Te_Se (site 2 of 3) in Zn6SSe5 (Pmm2) (on 1 of 10 sublattice sites) was studied in TM, where its calculated width of the largest electronic gap close to EF equals 1.384 eV and its calculated E_gap (HOMO-LUMO) equals 1.384 eV.
Within HISS, neutral Pb_Te (next to 6 Pb) in MgPb3Se2Te2 (R3m) (32-atom supercell) is found to have a calculated width of the largest electronic gap close to EF of 0.294 eV, a calculated E_gap (HOMO-LUMO) of 0.000 eV, a total magnetization of the cell of 2 μ_B and a maximum spin magnetic moment on a single atom of 0.581 μ_B.
P_Sb (next to 4 Al) in ordered In0.4Al0.6As0.6Sb0.4 (Imm2) (on 1 of 10 sublattice sites) was studied in B3LYP, where its calculated width of the largest electronic gap close to EF equals 1.482 eV and its calculated E_gap (HOMO-LUMO) equals 1.482 eV.
Within r²SCAN+rVV10, MnHgC4N4Se4 (P1) is found to have a calculated width of the largest electronic gap close to EF of 2.261 eV and a calculated E_gap (HOMO-LUMO) of 2.261 eV.
Within r²SCAN+rVV10, V substituting for Cr in Mg2InCr3S8 (R-3m) (1 in 6) (remark: not the ground state) is found to have a calculated width of the largest electronic gap close to EF of 0.584 eV and a calculated E_gap (HOMO-LUMO) of 0.584 eV.
Within hybrid DFT (HSE06), a neutral S interstitial in Cd2Zn3S3Se2 (Imm2) (30-atom cell) is found to have a calculated width of the largest electronic gap close to EF of 2.033 eV and a calculated E_gap (HOMO-LUMO) of 2.033 eV.
Within DD-RSH-CAM, Br_S (site 2 of 3) in Cu2CdSiS4 (Pmn2_1) (on 1 of 16 sublattice sites) is found to have a calculated width of the largest electronic gap close to EF of 1.454 eV, a calculated E_gap (HOMO-LUMO) of 1.187 eV, a total magnetization of the cell of 1 μ_B and a maximum spin magnetic moment on a single atom of 0.267 μ_B. In experiments on undoped Cu2CdSiS4 (orthorhombic, Pmn21), the band gap is 2.45 eV.
Within M06-2X, a neutral Se interstitial in Zn6S5Se (C222) (24-atom cell) is found to have a calculated width of the largest electronic gap close to EF of 5.202 eV and a calculated E_gap (HOMO-LUMO) of 5.202 eV.
A vanadium dopant on a Ti site in 1T-TiS2 (P-3m1) (on 1 of 9 sublattice sites) was studied in HSE06+D3(BJ), where its calculated width of the largest electronic gap close to EF equals 0.454 eV, its calculated E_gap (HOMO-LUMO) equals 0.000 eV, its total magnetization of the cell equals 1.008 μ_B and its maximum spin magnetic moment on a single atom equals 1.428 μ_B. When TiS2 (P-3m1) is measured, the band gap is 0.3 eV (give or take 0.1, an indirect gap, at an unstated temperature, by angle-resolved photoemission, on a nearly stoichiometric sample).
Within optPBE-vdW, reidite (ZrSiO4) (I41/a) is found to have a calculated width of the largest electronic gap close to EF of 4.311 eV and a calculated E_gap (HOMO-LUMO) of 4.311 eV. As measured, ZrSiO4 (phase not stated) has a band gap of 6.5 eV.
Within MVS, Ga7P6As (R3) is found to have a calculated width of the largest electronic gap close to EF of 2.095 eV and a calculated E_gap (HOMO-LUMO) of 2.095 eV.
Sr_Ba in BaMgLaRuO6 (I-4) (on 1 of 4 sublattice sites) was studied in DFT (r2SCAN) (remark: not the ground state), where its calculated width of the largest electronic gap close to EF equals 0.983 eV and its calculated E_gap (HOMO-LUMO) equals 0.983 eV.